Formula	Symmetry	lab value	Theory	Volume per atom [A^3/atom]
bismuth gallium fluoride (BiGaF₈)	C2/m	-	HSE06+D3	14
Cs2PdSb2	Cmcm	-	r²SCAN+rVV10	37
BaSm63	Fm-3m	-	r²SCAN	34
strontium gallium tantalum oxide (Sr₂GaTaO₆)	I4/m	volume 12.27 Å³/atom (298 K, diffraction)	r²SCAN	12
thorium selenide (ThSe)	I4₁md	ThSe (Fm-3m): volume 25.19 Å³/atom (diffraction)	r²SCAN+rVV10	27
As6 Bi1 P17 Sn12 Zn12	P1	-	r²SCANh	24
Co4GaGe3	R3	-	r²SCAN	12
C13 O4 Zr15	P-3m1	-	r²SCAN	13
magnesium nitride (Mg₅N₃)	Cmcm	-	r²SCAN+rVV10	14
Bi4Rh6O19	P1	-	r²SCAN	13
As8 Ge15 Te4	Pm-3n	-	r²SCAN+rVV10	22
Ag1 In1 S2 Se2 Zr1	Imma	-	r²SCAN	24
C7 Cs4 Hf10 O14 Zr4	R3	-	r²SCAN	16
Li2CuPO4	P3221	-	HSE06	11
BaCdZnAs2	Cmme	-	r²SCAN+rVV10	24
lutetium scandium carbide (LuScC)	R3	-	r²SCAN	19
Mo1 O8 Sb2	P2₁	-	r²SCANh	12
Au2 Mn1 O6 Te1	C2	-	r²SCAN+U	14
rhenium gallium silicide (ReGaSi)	I4mm	-	r²SCAN	14
calcium erbium sulfide (CaEr₂S₄)	Pnma	-	r²SCAN	23
thorium rhodium arsenide (Th₂Rh₁₂As₇)	P-3	-	r²SCAN	16
B1 In1 S3	R-3c	-	r²SCAN+rVV10	19
platinum bismuth antimonide (Pt₂BiSb)	P-6m2	-	r²SCAN+rVV10	22
potassium tungsten oxide (KWO₃)	P6₃/mmc	-	r²SCAN	13
LiTb₂Ni₂ intermetallic	P4/mbm	-	r²SCAN	20
lithium protactinium tantalum oxide (LiPa₂TaO₈)	P-42m	-	r²SCAN	12
YMg5Si	P4/nmm	-	r²SCAN	22
thallium indium rhenium oxide (Tl₂In₃Re₅O₂₀)	C2/c	-	r²SCAN	18
Pd3AlH	P4/mbm	-	r²SCAN	12
UPdSn intermetallic	F-43m	-	r²SCAN	25
As8 Ga32 N1 P23	I222	-	r²SCANh	20
V2W10O33	P-1	-	HSE06	14